Within r²SCAN+rVV10, CrO2F2 (space group P-421m) is found to have a V/N of 13.9 Å³/atom. Measurements on CrO2F2 (P21/c) find a volume of 12.49 Å³/atom (153 K, diffraction). SnGa<sub>4</sub>Hg<sub>3</sub>Ac<sub>2</sub> (space group P-4m2) was studied in r2SCAN meta-GGA, where its V/N equals 24.3 Å³/atom.